Computed values

Within PBEsol, spinel Er₂CdS₄ is found to have a lattice constant a of 11.052 Å. Experimentally, Er2CdS4 (Fd-3m) has a = 11.19 Å (spinel).

Ba2YCu4O8 (Cmmm) was studied in optB86b-vdW, where its isotropic shear modulus equals 45.6 GPa, its isotropic Young's modulus equals 121 GPa, its isotropic Poisson's ratio equals 0.328, its elastic constant C11 equals 259 GPa, its elastic constant C12 equals 80.0 GPa and its elastic constant C13 equals 110 GPa.

Within SCAN, cubic trivanadium silicide is found to have a net moment of 0.21 μB/atom.

Within HSEsol, platinum manganese (#123) is found to have a spin moment of Mn of 4.25 μB. In the lab, MnPt (P4/mmm) shows an ordered moment of 4.3 μB (for Mn, atomically ordered).

lithium azide (#12) was studied in RPBE, where its isotropic shear modulus equals 10.7 GPa, its isotropic Young's modulus equals 28.6 GPa, its isotropic Poisson's ratio equals 0.336, its elastic constant C11 equals 36.7 GPa, its elastic constant C12 equals 21.2 GPa and its elastic constant C13 equals 10.8 GPa.

Within mBJ, diamond cubic Si (Fd-3m) (on the r2SCAN structure) is found to have a theoretical band gap of 1.22 eV. Experiment gives Si (Fd-3m) a band gap of 1.1 eV (bulk).

ZnB₁₂O₁₄(OH)₁₀ (#14) (structure from r2SCAN with the rVV10 vdW correction) was studied in r2SCANh, where its theoretical band gap equals 7.52 eV.

lithium oxide (#225) (geometry optimized with r2SCAN) was studied in r2SCAN with spin-orbit coupling, where its theoretical band gap equals 5.76 eV. Experimentally, it has a band gap of 8.0 eV (single crystal).

enargite-type copper thiophosphate (geometry optimized with r2SCAN) was studied in DD-r2SCANH with spin-orbit coupling, where its theoretical band gap equals 2.17 eV.

Ta₂AlC MAX phase was studied in optB88-vdW, where its energy of formation equals -0.55 eV/atom.

Within r2SCAN+D4, L12 ZrRh3 (Pm-3m) is found to have a bulk modulus of 236 GPa.

Na₂ZnGe₂S₆ (#9) was studied in PBEsol, where its volume equals 22.9 Å³/atom. In the lab, Na2ZnGe2S6 (Cc) shows a volume of 22.68 Å³/atom (293 K, diffraction).

Within HSE06+D3, Ca3Fe2Si3O12 (Ia-3d) is found to have a theoretical band gap of 4.03 eV.

roquesite (copper indium sulfide) was studied in r2SCAN+rVV10, where its theoretical least direct gap equals 0.37 eV. When CuInS2 (I-42d) is measured, the band gap is 1.53 eV (chalcopyrite, 300 K).

Within rev-vdW-DF2, B2 TiCo (Pm-3m) is found to have an elastic constant C33 of 244 GPa, an elastic constant C44 of 63.3 GPa and an elastic constant C66 of 63.3 GPa. When it is measured, the C44 is 68 GPa (rectangular parallelepiped resonance).

Within vdW-DF3-opt2, monazite cerium(III) phosphate is found to have a spin moment of Ce of 0.94 μB.

monoclinic copper germanium sulfide was studied in PBEsol, where its longitudinal speed of sound equals 5.42 km/s, its transverse speed of sound equals 2.82 km/s and its Debye temperature equals 355 K. In experiments on it, the longitudinal speed of sound is 5.66 km/s (298 K, ultrasonic) and the Debye temperature is 254 K (300 K).

hexagonal close-packed osmium was studied in vdW-DF-cx, where its lattice constant a equals 2.735 Å and its lattice constant c equals 4.317 Å. In the lab, Os (P63/mmc) shows a = 2.734, c = 4.32 Å (hcp).

cadmium tin phosphide chalcopyrite was studied in r2SCAN+D4, where its lattice constant a equals 5.912 Å and its lattice constant c equals 11.554 Å. Measurements on it find a = 5.9, c = 11.513 Å (X-ray diffraction).

phenakite-type lithium molybdate was studied in revPBE+D3, where its theoretical least direct gap equals 4.42 eV.

Within r2SCAN, thenardite-type silver sulphate is found to have a cohesive energy of 3.83 eV per atom.

MgO (Fm-3m) was studied in r2SCAN+rVV10, where its bulk modulus equals 170 GPa. In the lab, it shows a bulk modulus of 160 GPa (periclase, isothermal).

Within HLE17, beta-ruthenium tetraphosphide (geometry optimized with r2SCAN) is found to have a theoretical band gap of 1.33 eV. As measured, RuP4 (P-1) has a band gap of 0.64 eV (h, triclinic, powder, 400 to 550 K, thermal gap, twice the resistivity activation energy, resistivity vs temperature).

Within r2SCAN0, A-type praseodymium(III) oxide (#164) (remark: 4f levels left out) is found to have a theoretical band gap of 6.21 eV. Experiment gives Pr2O3 (P-3m1) a band gap of 3.8 eV (hexagonal).